Calculated properties

vaterite-type GdBO3 (C2/c, no. 15) was studied in r²SCAN (remark: the magnetic order is undecided), where its highest magnetic moment on any atom equals 6.87 Bohr magnetons, its magnetization equals 0.00 T and its energy advantage of parallel spin alignment over the best alternative arrangement equals -2 meV per magnetic atom. Experiment gives it a saturation moment per atom of 1.32 μB (powder, 2 K, magnetisation saturated in 9 T). Sc4Ga2O (Fd-3m, no. 227) was studied in r²SCAN, where its bulk modulus B equals 97 GPa. Within r2SCAN+rVV10, the (101) surface of SrPtSn (Pnma) is found to have a vacuum work function of 2.6 eV. Sr3ZnAl4 (P63mc, no. 186) was studied in r²SCAN, where its formation enthalpy equals -0.3 eV per atom. YCrB4 (Pbam) (temperature: 300) was studied in PBEsol, where its relative contribution of four-phonon processes to the scattering of heat-carrying modes at 300 K, from the Boltzmann transport equation with the PBEsol functional equals 1.1 % and its phonon mean free path at 50% cumulative lattice thermal conductivity at 300 K (BTE, PBEsol) equals 291.6 nm. Within r2SCAN+rVV10, ordered Mg0.5Zn0.5Te (Pmn21, no. 31) is found to have a lattice contribution to the thermal conductivity at 300 K, maximized over direction (Boltzmann equation, r2SCAN functional) of 11.95 W/m·K. A (0 1 1) slab of Ho2Ni2Al (Immm, no. 71) (treated as non-magnetic) was studied in r²SCAN, where its vacuum work function equals 3.0 eV. Within r²SCAN, La4Os6O19 (I23, no. 197) is found to have a formation enthalpy of -2.1 eV per atom. Within HSE06+D3, ZnGaAsTe (R3m, no. 160) is found to have a calculated bandgap of 0.9 eV. Within r²SCAN, AgNiF6 (P-1) is found to have a magnetic moment per atom of 0.1 μB per atom. Zn4V2O9 (P21, no. 4) was studied in r²SCAN, where its ρ_calc equals 4.67 g/cm³, its energy relative to competing phases equals 8 meV atom⁻¹ and its atomisation energy per atom equals 4.79 eV per atom. Mg6MnO8 (Fm-3m) was studied in r2SCAN+U (remark: without scattering by spins), where its r2SCAN+U phonon thermal conductivity in the a direction at 300 K from Boltzmann transport theory equals 16.89 W/m·K, its lattice thermal conductivity along the b axis at 300 K (BTE, r2SCAN+U) equals 16.89 W/m·K, its c-axis lattice thermal conductivity at 300 K from the Boltzmann transport equation with r2SCAN+U equals 16.89 W/m·K, its phonon thermal conductivity κph in the direction where it is highest, from the Boltzmann equation with r2SCAN+U at 300 K equals 16.89 W/m·K and its average lattice thermal conductivity of the isotopically pure crystal at 300 K (BTE, r2SCAN+U) equals 17.39 W/m·K. Within r²SCAN, La2Zr2O5Se2 (I4/mmm) is found to have a shear modulus μ of 51 GPa and a Young's modulus E of 132 GPa. Within r2SCAN+rVV10, AgIn2PSe2 (I-4m2, no. 119) is found to have a lattice contribution to the thermal conductivity at 300 K, maximized over direction (Boltzmann equation, r2SCAN functional) of 1.54 W/m·K. A (0 1 0) slab of Mn3Pd7 (C2/m, no. 12) was studied in r2SCAN+rVV10, where its vacuum work function equals 4.7 eV. Within r2SCAN+U+rVV10, a (0 0 1) slab of Ba2FeO3Br (P4/nmm, no. 129) is found to have a surface formation energy of 0.2 J m⁻². Within r²SCAN, BaTi2As2O (P4/mmm, no. 123) is found to have a formation enthalpy of -1.8 eV per atom. CuMgO2 (Cmme, no. 67) was studied in r²SCAN, where its shear modulus μ equals 90 GPa and its Young's modulus E equals 227 GPa. Within r²SCAN, Y4O (C2/c, no. 15) is found to have a shear modulus μ of 25 GPa and a Young's modulus E of 64 GPa. CdMnSn2O6 (R3, no. 146) was studied in HSE06, on the structure from r2SCAN, where its ion-clamped dielectric constant equals 4.03. Within r²SCAN, Co7Ni3 (Amm2) is found to have a bulk modulus B of 217 GPa. Al2Ge4O11 (P-1, no. 2) was studied in r2SCAN+rVV10, where its shear modulus μ equals 102 GPa and its Young's modulus E equals 259 GPa. Within a photodiode's simulation (drift-diffusion, with HSE06's gap and carriers and r2SCAN+rVV10's spectrum), BaYAgTe3 (Cmcm, no. 63) (remark: for evenly absorbed light, since the calculation absorbs none) is found to have a bandwidth (BW) as a photodiode of 2.777 GHz and a saturation current density J_sat of 696.6 A/cm². Hf3Fe8Ga (P3m1, no. 156) was studied in r²SCAN, where its ρ_calc equals 10.38 g/cm³, its energy relative to competing phases equals 57 meV atom⁻¹, its atomisation energy per atom equals 5.12 eV per atom and its electronic density of states at the Fermi level N(EF) equals 0.54 per eV per atom.